| Crystal | Space group | Functional | Electron phonon coupling lambda | Three lowest branches share of lambda [%] | Superconducting temperature [K] | Superconducting temperature anisotropic [K] | Sommerfeld coefficient with phonon enhancement [mJ/(K² mol of formula units)] | States of both spins at Fermi level [per eV per atom] | experiment |
|---|---|---|---|---|---|---|---|---|---|
| La2Ni2GeAs | P-6m2 | r²SCAN | 0.32 | 24 | 0.00 | 0.00 | 8.4 | 0.45 | - |
| Ca₃Rh₈B₆ | #69 | r²SCAN | 0.34 | 9 | 0.00 | 0.54 | 15 | 0.27 | superconducting temperature = 4 K |